We ran PBE+D3(BJ) on trigonal InGaSb2 in No. 156 and found that its volume per atom is 32.3 A^3/atom. We ran HSE06@PBE on orthorhombic HfGe3O8 in No. 65 (-1.2% biaxial strain parallel to (001)) and found that its calculated energy band gap is 3.89 eV. When orthorhombic CoNi2Si6 in No. 71 (P = 2.5 GPa) is calculated with r2SCAN meta-GGA, the volume per atom is 12.5 A^3/atom. When hexagonal Ta2Nb3N5 in No. 187 (-2.25% (0001) biaxial strain, out-of-plane dimension fixed) is calculated with PW91, the calculated energy band gap is 0.00 eV. When a freestanding sheet of VSSe is calculated with DFT (PBEsol), the mean distance to the closest neighbouring atom is 2.382 Å, the thickness between the outermost atoms is 3.218 Å, the cell parameter a is 3.198 Å, the b is 5.540 Å and the mean distance d_avg of the 6 nearest atoms from the V site is 2.407 Å. We ran DFT-LDA on a freestanding sheet of AlBP2 and found that its EA is 3.84 eV. In experiments on HfS2 (P-3m1), the band gap is 2.01 eV (CdI2-type layered hexagonal, single crystal, 300 K, optical absorption). When CdI2-type HfS2 is calculated with LDA (VWN), the calculated energy band gap is 0.66 eV. We ran DFT-LDA on zinc-blende GeC in No. 216 and found that its GH is 168.8 GPa, its Hill Young's modulus EH is 394.1 GPa, its total energy with respect to the P3m1 structure is -2.06 meV atom⁻¹, its polycrystalline Poisson's ratio ν (Hill average) is 0.167 and its hardness (Vickers, empirical estimate) is 25.49 GPa. We ran DFT (PBEsol) on Mg2STe in P3m1 (-2% biaxial strain in the (0001) plane) and found that its static k value is 7.8. We ran DFT (PBEsol) on WMo3O8 in R-3 and found that its near-Fermi-level density of states (DOS, window half-width ≈ 0.4 eV) is 0.492 states/eV per atom, its DOS spin polarization near EF is 21.84 % and its largest local magnetic moment (spin contribution) is 1.821 Bohr magnetons. When orthorhombic TiNbO4 in No. 44 is calculated with SevenNet-l3i5 (machine-learned potential) (remark: without LO-TO splitting), the highest optical phonon frequency at Γ is 646 1/cm. When hexagonal MnSe in No. 194 (+1.5% (10-10) biaxial strain, out-of-plane dimension fixed) is calculated with DFT (PBEsol) (remark: without LO-TO splitting), the highest optical phonon frequency at Γ is 193 1/cm. We ran DFT (PBE) on trigonal CuBr2 in No. 164 (remark: doubtful: a missing or small moment may come from starting with too little spin, or none) and found that its net spin moment is 0.00 μB/atom. In the lab, unstrained Mn2V2O7 (alpha, triclinic, P-1) shows an ordered moment of 5.19 μB (single crystal, for Mn, 4 K, single-crystal neutron diffraction refinement). We ran B3LYP on β-Mn2V2O7 in No. 12 (+3% (100) biaxial strain, out-of-plane dimension fixed) and found that its largest local magnetic moment (spin contribution) is 4.485 Bohr magnetons. When BaPbSn2O6 in P4/mmm (at 15 GPa) is calculated with DFT (PBEsol) (remark: doubtful), the direction-averaged hole mass mh (harmonic mean) is 1.311 m0. When tetragonal LiLaMo2O8 in No. 82 (P = 8 GPa) is calculated with MACE-MPA-0 (machine-learned potential), the volume per atom is 12.7 A^3/atom. When monoclinic CaLaPd4As4 in No. 12 is calculated with DFT (PBEsol), the heat of formation is -0.85 eV atom⁻¹. We ran DFT (PBEsol) on tetragonal InSr2VO6 in No. 123 and found that its calculated energy band gap is 0.00 eV. When orthorhombic MgCdF4 in No. 65 is calculated with SevenNet-l3i5 (machine-learned potential), the volume per atom is 13.7 A^3/atom. When Ti2ZrMoC4 in C2/m (-1.5% biaxial strain in the (001) plane) is calculated with r2SCAN meta-GGA, the distance from titanium to the furthest atom in its first coordination sphere is 2.256 Å and the strain perpendicular to the (001) plane is 0.820 %. We ran SevenNet-l3i5 (machine-learned potential) on orthorhombic HfZr3Se8 in No. 38 (remark: doubtful: it relaxed to a cell whose proportions differ from the given one's by over 8%) and found that its volume per atom is 24.1 A^3/atom. When rhombohedral Cs4HgP2 in No. 166 is calculated with PET-OMAD-S (machine-learned potential) (remark: without LO-TO splitting), the highest optical phonon frequency at Γ is 322 1/cm. We ran DFT (PBE) on orthorhombic MgCd3S4 in No. 38 and found that its volume per atom is 25.3 A^3/atom. We ran PET-OMat-S (machine-learned potential) on TaNbRu6 in P4/mmm (+1.5% uniaxial strain along [100]) and found that its volume per atom is 14.9 A^3/atom.